When β-InSe (at 0.5 GPa) is calculated with MACE-MPA-0+D3(BJ) (machine-learned potential) (remark: without LO-TO splitting), the highest phonon wavenumber at q = 0 (without LO–TO splitting) is 224 cm⁻¹. Measurements on InSe (P63/mmc) at ambient pressure find a highest zone-centre phonon of 227 cm⁻¹ (micro-Raman at room temperature). We ran DFT (r2SCAN) on In5Al2GaTe8 (#5) and found that its cell length a is 12.09 Å, its cell parameter along the b axis is 7.033 Å, its c-axis length is 12.12 Å, its ρ is 5.538 g/cc, its mean nearest-neighbour distance is 2.773 Å and its β angle of the conventional unit cell is 90.02 °. We ran SCAN on a sheet of SnZnSSe (remark: doubtful) and found that its ionisation energy is 4.97 eV. We ran rVV10 on alpha-SnS (+2.4% equibiaxial strain in (100)) and found that its volume per atom is 26.7 Å3/atom. Experimentally, unstrained SnS (Pnma) has a volume of 24.54 Å³/atom (diffraction). We ran DFT (r2SCAN) on HgIn2S4 (Fd-3m) and found that its computed smallest valence-to-conduction band gap at the same k-point is 1.287 eV. Experiment gives it a smallest direct gap of 1.75 eV (optical reflection). When CrPCl (P-6m2) (at 4 GPa) is calculated with rev-vdW-DF2, the mean density of states in a window of roughly ±0.2 eV centred on E_F is 0.766 states/eV per atom, the spin polarization P close to the Fermi level is 73.16 % and the largest on-site spin moment is 3.643 Bohr magnetons. We ran MACE-MPA-0 (machine-learned potential) on PbFe2O4 (Ama2) (remark: not the ground state) and found that its volume per atom is 16.7 Å3/atom. We ran DFT-PBE on CaCu5-type LaCo5 (P6/mmm) (+1.5% biaxial strain in the (0001) plane) and found that its volume per atom is 14.7 Å3/atom. Experiment gives unstrained LaCo5 (P6/mmm) a volume of 14.96 Å³/atom (diffraction). When a two-dimensional crystal of MoSe2 (uniaxial strain of -2.4% in the sheet plane, transverse to the shortest primitive vector) is calculated with DFT-PBEsol, the computed smallest valence-to-conduction band gap at the same k-point is 1.676 eV. We ran AM05+U on K2ZnH2Br2 (#123) and found that its m_h* (harmonic average over directions) is 0.815 m_0. When ordered AlP0.25Sb0.75 (#25) is calculated with HSE06@PBE, the computed VBM–CBM gap is 1.19 eV. We ran rev-vdW-DF2 on PHF2 (#19) (-1.5% equibiaxial strain in (001)) and found that its computed VBM–CBM gap is 3.26 eV. When MgCdSnGeO6 (#146) (+1.5% equibiaxial strain in (0001)) is calculated with vdW-DF-cx, the m_h* (harmonic average over directions) is 1.983 m_0, the E(ε) − E(0) is 5.211 meV per atom and the avg. in-plane stress (+ = tension) is 4.808 GPa. When YNbO4 (#14) (ε_[001] = +1.2%, uniaxial) is calculated with PET-OMAD-S (machine-learned potential), the E(ε) − E(0) is 0.785 meV per atom and the uniaxial stress (+ tensile, − compressive) is 1.598 GPa. We ran DFT (r2SCAN) on Sr2VTaO6 (#87) and found that its magnetization M is 0.00 μ_B/atom. When GeSiO4 (P21/c) is calculated with MACE-MPA-0 (machine-learned potential), the volume per atom is 8.9 Å3/atom. We ran rigid-ion Morse (force field) on Mn2ZrTiO6 (#146) and found that its C44 is 51.15 GPa, its Voigt-Reuss-Hill Poisson ratio ν_VRH is 0.294, its polycrystalline longitudinal elastic wave velocity v_l is 6.888 km s⁻¹, its transverse elastic wave velocity in the polycrystal is 3.720 km s⁻¹ and its elastic-constant Debye temperature T_D is 541.1 K. We ran r2SCAN+rVV10 on Ni2Bi2S3Se3 (R3) and found that its heat of formation is -0.28 eV atom⁻¹. We ran DFT-PBE on Ge2BiSbTe5 (#8) (+1% equibiaxial strain in (010)) and found that its cell length a is 13.92 Å, its cell parameter along the b axis is 6.158 Å, its c-axis length is 9.826 Å, its ρ is 6.102 g/cc, its mean nearest-neighbour distance is 2.850 Å and its shortest center-to-vertex distance in the Te coordination polyhedron is 2.727 Å. We ran rVV10 on Ge5C7 (Pmm2) and found that its mean density of states in a window of roughly ±0.4 eV centred on E_F is 0.170 states/eV per atom. When Cd2MgTe3 (#119) is calculated with DFT (r2SCAN), the Hill-averaged shear modulus G_H is 13.97 GPa, the modulus of elasticity (Hill average) is 37.49 GPa, the C11 is 62.32 GPa, the C12 is 22.84 GPa and the C13 is 33.73 GPa. We ran PET-OMat-S (machine-learned potential) on LuGaPAs (#25) (-0.8% equibiaxial strain in (010)) and found that its lowest zone-centre optic mode frequency (negative when imaginary) is 54.82 cm⁻¹. We ran hybrid DFT (HSE06) on Pb2FeTaO6 (#123) (remark: not the ground state) and found that its largest on-site spin moment is 4.039 Bohr magnetons. As measured, Pb2FeTaO6 (alloy, R3m) has an ordered moment of 3.08 μB (for Fe, 10 K, neutron powder diffraction). When Tl3AsSe3 (#160) is calculated with DFT (r2SCAN), the heat of formation is -0.38 eV atom⁻¹.